Simulation summary

Crystal; Space group; System; Theory; Remark; Result; observed
MnP2SnSe4S2; -; sheet; DFT (LDA); -; "hole conductivity effective mass (directional harmonic mean) 0.681 mₑ; largest local magnetic moment (spin contribution) 3.999 μ_B"; -
orthorhombic ordered WGe₀.₅Si₁.₅; Cmmm; neutral interstitial H atom, 24-atom simulation cell; DFT-PBE; -; electronic DOS in a window of about ±0.4 eV centered on the Fermi energy 0.173 states/eV per atom; -
trigonal AlGaNP; P3m1; -; PBE+D3; -; calculated gap between the highest occupied and lowest unoccupied levels 0.000 eV; -
rock salt CTa(001); Fm3̄m; 8.9 Å thin film; revPBE; -; electron work function 3.42 eV; work function = 4.3 eV ((001) face, experiment quoted from Aizawa)
trigonal CNNb₂(112̄0); P3m1; 6.6 Å thin film; DFT-PBE; -; "mean distance to the closest neighbouring atom 1.990 angstrom; film thickness measured between the outermost atomic centers 4.994 angstrom; shortest interatomic distance 1.949 angstrom"; -
CoZn; P-6m2; (11-20) surface, 6.4 Å film; PET-OMat-S (machine-learned potential); -; surface energy σ 1.43 J/m^2; -
orthorhombic C₅HfNb₂Ta₂; Imm2; -; PET-OMAD-S (machine-learned potential); -; cell volume per atom 11.2 Å³/atom; -
orthorhombic ordered WS₁.₅Se₀.₅; Pmc2₁; -; SevenNet-0+D3(BJ) (machine-learned potential); -; cell volume per atom 18.1 Å³/atom; -
wurtzite GaSb(101̄0); -; 11.2 Å thin film; HSE06@PBE; -; ionisation energy 4.71 eV; GaSb (F-43m): ionisation energy = 4.8 eV (photoemission threshold)
rhombohedral BGaSb₂; R3m; Sn-for-Sb substitution (next to 3 B and 1 Ga), 1/14 substitution; PET-OMat-S (machine-learned potential); -; substitution energy -0.15 eV; -
InN(112̄0); -; 9.0 Å thin film; hybrid DFT (HSE06); -; calculated band gap 1.13 eV; bulk InN (P63mc): band gap = 0.7 eV (approximate)
rhombohedral AlLuO₃; R3c; -; PBE+D3(BJ); doubtful: it includes the strain energy of another functional's geometry; formation enthalpy -3.28 eV atom⁻¹; -
InP(110); -; 4.2 Å thin film; HSE06@PBE; -; electron affinity (EA) 3.37 eV; electron affinity = 4.38 eV (single crystal, (110) face, photoelectric threshold minus gap)
monoclinic AlIn₄P₃Sb₂(010); Cm; 4.3 Å thin film; DFT-PBEsol; -; surface energy σ 0.48 J/m^2; -
tetragonal ordered PbS₀.₂₅Se₀.₇₅(110); P4/mmm; 6.0 Å thin film; DFT-PBEsol; -; "mean distance to the closest neighbouring atom 2.748 angstrom; film thickness measured between the outermost atomic centers 2.831 angstrom; shortest interatomic distance 2.650 angstrom"; -
tetragonal AsGe(100); I4mm; 9.3 Å thin film; DFT (r2SCAN); -; calculated band gap 0.00 eV; bulk AsGe (monoclinic layered, C2/m): band gap = 0.8 eV (single crystal, 77 K, scanning tunnelling spectroscopy)